DFT results

Q: What does HSE06 give for Sr4PBiSe (No. 107)?
A: The formation energy is -1.15 eV per atom.

Q: What does GFN1-xTB (tight binding) give for pyrite-type SiN2 (+2.4% biaxial strain in the (001) plane, other dimensions held) (remark: doubtful)?
A: The mean electron effective mass is 1.98 electron masses.

Task: estimate the r2SCAN result for chalcopyrite AgInTe2.
Answer: elastic constant C33 53.01 GPa, elastic constant C44 20.09 GPa, Poisson's ratio (Hill average) 0.346, longitudinal speed of sound in a polycrystal 3.230 km/s, transverse speed of sound in a polycrystal 1.566 km/s and elastic Debye temperature 161.6 K
Experimentally, AgInTe2 (I-42d) has a longitudinal speed of sound of 3.125 km/s (polycrystal, 295 K, ultrasonic pulse-echo), a transverse speed of sound of 1.504 km/s (polycrystal, 295 K, ultrasonic pulse-echo) and a Debye temperature of 156 K (chalcopyrite, calorimetric, 0 K value, low-temperature specific heat).

Task: estimate the HSE06 result for Mg3Zn3S4Se2 (No. 156).
Answer: mean electron effective mass 0.21 electron masses